According to PBEsol+D3(BJ), the (111) surface plane of ceria (CeO2) (6.2-Å-thick slab) has an ionization energy of 6.27 eV. Experiment gives CeO2 (Fm-3m) an ionisation energy of 7.55 eV (film, (111) face, photoelectron spectroscopy).

According to r²SCAN, the (11-20) Hg2CdMgTe4 surface (R3m) (4.6-Å-thick slab) has an ionization energy of 5.50 eV.

At the r2SCAN+rVV10 level, the (100) orthorhombic silver indium selenide surface (3.7-Å-thick slab) shows an ionization energy of 5.85 eV.

According to r²SCAN, the (001) surface plane of Bi2O2S (bismuth oxysulfide) (Pnnm) (9.5-Å-thick slab) has an ionization energy of 4.87 eV.

At the mTASK level, the (010) ZnBeTe2 surface (Pmc21) (14.3-Å-thick slab) shows an ionization energy of 5.25 eV.

According to r2SCAN+D3(BJ), the (10-11) Bi2BaLi4 surface (R-3m) (12.4-Å-thick slab) has an ionization energy of 3.18 eV.

According to MS0, the (001) surface of BaSnS3 (Pnma) (21.8 Å film) has an ionization energy of 5.00 eV.

At the HLE16 level, the (100) MgSrBaAs2 surface (Cmc21) (6.8-Å-thick slab) shows an ionization energy of 3.84 eV.

At the GGA-PBEsol level, the (010) ZnHgSSe surface (Pm) (6.0-Å-thick slab) shows an ionization energy of 5.79 eV.

At the r²SCAN level, the (11-20) AlIn2NAs2 surface (P3m1) (7.9-Å-thick slab) shows an ionization energy of 5.28 eV.

At the AM05 level, the (10-11) surface plane of KNbO3 (potassium niobate) (R-3) (9.1-Å-thick slab) shows an ionization energy of 5.51 eV.

According to r2SCAN+D3(BJ), a 2D sheet of Sn2MgO3 (Pmmn) (layer number N = 1) has an ionization energy of 5.48 eV.

According to MS-B86bl, a sheet of Sn2PtS5Se (Cm) (2 layers) (remark: doubtful) has an ionization energy of 6.02 eV.

At the rVV10 level, a (001)-cut slab of SnCaBa (thickness: approx. 10 Å) shows an ionization energy of 2.65 eV.

At the r²SCAN level, the (111) surface of Na2PdH6 (Fm-3m) (4.2 Å film) shows an ionization energy of 5.92 eV.

At the rVV10 level, a 2D sheet of Sn3HfS5Se3 (Pm) (2-layer slab) shows an ionization energy of 6.14 eV.

According to LDA, the (010) GaSr2SbP surface (P21/m) (8.8-Å-thick slab) has an ionization energy of 4.13 eV.

According to LDA+U, the (010) surface plane of BaV2O6 (barium metavanadate) (P21/c) (10.6-Å-thick slab) has an ionization energy of 6.42 eV.

At the HSE level, the (010) Ca5As4P4 surface (C2/m) (6.0-Å-thick slab) shows an ionization energy of 3.67 eV.

According to r²SCAN, the (10-10) SnLiS2 surface (R-3m) (4.3-Å-thick slab) (remark: doubtful: a label or description may not fit the structure that was computed) has an ionization energy of 5.82 eV.

At the rVV10 level, a 2D sheet of GaSF (R3m) (layer number N = 1) (remark: doubtful) shows an ionization energy of 7.13 eV.

According to r2SCAN+rVV10, a 2D sheet of Ge4SSe2Te (Pm) (layer number N = 1) has an ionization energy of 4.77 eV.

According to vdW-DF, a (001)-cut slab of HfIn2O5 (≈11-Å-thick layer with the outermost In substituted by Sc, indices in the ordered crystal's lattice basis) has an ionization energy of 5.39 eV.

At the GGA-PBEsol level, the (11-20) VMnCsCl6 surface (P312) (6.3-Å-thick slab) shows an ionization energy of 5.38 eV.

According to GGA-PBEsol, the (010) surface of Sc2S2Te (Immm) (12.6 Å film) has an ionization energy of 5.30 eV.

At the HSE12s level, the (110) surface plane of RbAlO2 (rubidium aluminate) (I-42d) (7.9-Å-thick slab) shows an ionization energy of 5.84 eV.

According to LDA, the (100) surface of YAgS2 (C2) (13.3 Å film) has an ionization energy of 6.14 eV.

According to HSE12, the (110) surface of InGa2Al2N5 (I4mm) (6.4 Å film) has an ionization energy of 5.01 eV.

According to r²SCAN, the (100) surface of CdHg2S3 (Imm2) (6.2 Å film) has an ionization energy of 5.86 eV.

According to r2SCAN+SOC, the (010) surface of ScAgSe2 (P212121) (9.8 Å film) has an ionization energy of 5.89 eV.

According to HISS, the (100) MnCd4S4Se surface (I-4) (18.3-Å-thick slab) has an ionization energy of 6.52 eV.

According to rev-vdW-DF2, a sheet of Mo2S3Te (remark: doubtful) has an ionization energy of 6.12 eV.